First-principles data

According to r2SCAN, from the optical spectrum, ThNiSi2 [Cmcm] has an intraband plasma frequency of 3.70 eV.
According to GW (G₀W₀@r2SCAN), thallium(III) oxychloride [#59] (start: r²SCAN) has a calculated bandgap energy of 1.6 eV.
At the r2SCAN+rVV10 level, K<sub>6</sub>HgTeSe<sub>3</sub> [#186] shows a theoretical density of 3.52 g/cm3, an energy above the lowest-energy combination of other phases of 1 meV per atom and a cohesive energy of 2.70 eV per atom.
At the hybrid DFT (HSE06) level, Tl2BiGaTe4 [I-42m] shows a calculated min. direct gap of 1.15 eV.
According to DD-r2SCANH with spin-orbit coupling, Li<sub>3</sub>MgZn<sub>2</sub>N<sub>3</sub> [#44] has a calculated bandgap energy of 2.9 eV.
According to DFT (r2SCAN), LiAsTe<sub>2</sub> [#9] has a mean atomic volume of 28 Å3/atom.
According to DFT (r2SCAN), CsTl<sub>3</sub>F<sub>4</sub> [#160] has a mean atomic volume of 25 Å3/atom.
According to r2SCAN+rVV10, hexagonal indium zinc sulfide [#186] has a mean atomic volume of 23 Å3/atom. In experiments on it, the volume is 22.63 Å³/atom (diffraction).
At the r2SCAN+D4 level, DyOBr [#129] (remark: without LO-TO splitting) shows a top zone-centre optical mode of 557 cm⁻¹.
According to r2SCAN+rVV10, AgIn<sub>2</sub>PS<sub>2</sub> [#119] has a theoretical density of 4.85 g/cm3, an energy above the lowest-energy combination of other phases of 44 meV per atom and a cohesive energy of 3.50 eV per atom.
At the DFT (r2SCAN) level, Mg<sub>2</sub>PbXe [#166] shows a formation enthalpy of 0.2 eV per atom.
According to DFT (r2SCAN), KNa<sub>3</sub>S<sub>4</sub> [#164] has a formation enthalpy of -1.0 eV per atom.
At the DFT (PBEsol) level, dihafnium selenide [#194] shows a phonon-limited TCR at room temperature of 0.35 % per K.
At the DFT (r2SCAN) level, Sc<sub>2</sub>TaMoC<sub>4</sub> [#74] shows a formation enthalpy of -0.6 eV per atom.
According to DFT (r2SCAN), tantalum monoarsenide [#187] has a mean atomic volume of 17 Å3/atom.
At the r2SCAN with spin-orbit coupling, by independent particles and with the shift to HSE06's gap level, Na<sub>4</sub>TiSe<sub>4</sub> [#62] (gap: HSE06, wavelength: 589, thickness: 500) shows a spread in the absorption edge across light polarizations with SOC of 0.02 eV, a linear absorption coefficient at a wavelength of 589 nm including spin-orbit effects of 0.00 per μm, a solar cell efficiency limit η<sub>max</sub> at 500 nm absorber thickness including spin-orbit interaction of 3.3 %, an independent-particle electronic dielectric constant ε<sub>∞</sub> with SOC of 4.76 and an Abbe number with SOC of 7.9.